* RhPt7 [#225]: r2SCAN volume per atom 15.2 Å3/atom
* MgCdZnHgTe4 [#25], under uniaxial strain of +1% in the [010] direction: PBEsol m_e* 0.07 m0
* WPt7 [#225]: r2SCAN compression modulus 288 GPa
* C12H8N2O4 [P-1], at 4 GPa: PBEsol+D3(BJ) (remark: doubtful) m_e* 0.87 m0
* Zr2CrAg [#123], lattice parameters set to Zr2MoAg values: r2SCAN average distance from each atom to its closest neighbor 2.886 Å, avg. NN distance at the Cr site (8 neighbors) 2.834 Å
* AuAg2Sn4 [#12], +3% biaxial strain parallel to (001), zero out-of-plane strain: PET-OMat-S (machine-learned potential) strain energy per atom 14.94 meV/atom, mean biaxial stress (tension positive) 3.088 GPa
* NbMnFeGa [#215]: PBEsol net magnetization 0.24 μB per atom
* V5Nb3 [#123]: TPSS DOS near E_F (about ±0.2 eV) 1.609 states/eV per atom
* Y2Fe17 [#166]: PBEsol volume per atom 12.4 Å3/atom
* Ba3SrNb2O9 [#164], under uniaxial strain of -1.2% in the [11-20] direction: MACE-MPA-0 (machine-learned potential) volume per atom 16.4 Å3/atom; vs expt.: unstrained Ba3SrNb2O9 (P63/mmc): volume 16.33 Å³/atom (diffraction)
* Ag8Li [#164]: PBEsol volume per atom 16.5 Å3/atom
* HfZr2C2 [#71]: PBEsol volume per atom 15.0 Å3/atom
* Pt5Ga3 [Pbam], -1% uniaxial strain along [001]: r²SCAN+SOC DOS near E_F (about ±0.4 eV) 0.282 states/eV per atom
* In6Ga2N [Fm-3m], on the lattice of Sc6Ga2N: r2SCAN calculated band gap 0.00 eV
* VWTiHf2N5 [#44]: MACE-MPA-0 (machine-learned potential) lowest zone-centre optic mode frequency (negative when imaginary) -100.0 1/cm
* Ba2PtHgN [P4/mmm]: HSE06 single-crystal elastic constant C33 223.6 GPa, single-crystal elastic constant C44 22.54 GPa, Poisson's ratio ν_H in the Hill approximation 0.313, longitudinal acoustic velocity (polycrystalline average) 3.228 km s⁻¹, isotropic aggregate V_S 1.685 km s⁻¹, elastic Debye temperature θ_D 188.1 K
* In2AsP [#74]: r2SCAN formation energy -0.11 eV per atom
* CsNa2AsSe4 [#121], lattice parameters set to CsNa2SbSe4 values: RS-DDH calculated direct gap E_g,dir 2.819 eV
* SrPb2Te3 [#164]: vdW-DF2 volume per atom 39.6 Å3/atom
* Ga2AlP3 [#8], under biaxial strain of +1% in the (010) plane: GFN1-xTB (tight binding) volume per atom 22.4 Å3/atom
* Cr3Fe3Ge2 [#155]: r2SCAN net magnetization 0.71 μB per atom
* CdVF6 [#225], alternating spin-up and spin-down (001) planes: PBEsol net magnetization 0.00 μB per atom
* IrPtNi3Al5 [P4mm], +2.4% biaxial strain in the (001) plane: PBEsol volume per atom 12.8 Å3/atom
* C6H5IN2 [#2]: PET-MAD-S 1.6+D3(BJ) (machine-learned potential) formation energy -0.02 eV per atom
* Ba2MnNbO6 [#225], FM state: AM05 net magnetization 0.39 μB per atom
* CaCuAs [#194]: PBEsol DOS near E_F (about ±0.2 eV) 0.140 states/eV per atom
* FeB [#187], under uniaxial strain of -0.75% in the [1-100] direction: HSE12s calculated band gap 0.00 eV; vs expt.: unstrained FeB (Pnma): band gap 0 eV (a metal, no gap)
* NiAl5 [#164]: PBEsol single-crystal elastic constant C33 174.2 GPa, single-crystal elastic constant C44 34.92 GPa, Poisson's ratio ν_H in the Hill approximation 0.333, longitudinal acoustic velocity (polycrystalline average) 6.393 km s⁻¹, isotropic aggregate V_S 3.200 km s⁻¹, elastic Debye temperature θ_D 435.1 K
* Ge2SnSSe5 [#8], lattice parameters set to Hf2SnSSe5 values: HSE06+D3(BJ) calculated band gap 0.94 eV
* SrRuTeO6 [#149]: PBEsol volume per atom 14.1 Å3/atom
* CuNiV2O7 [#5]: r2SCAN net magnetization 0.00 μB per atom
* LiNbO3-type MgTiO3 [R3c], -2% biaxial strain in the (0001) plane: r2SCAN calculated band gap 3.90 eV; vs expt.: unstrained MgTiO3 (geikielite, R-3): band gap 3.7 eV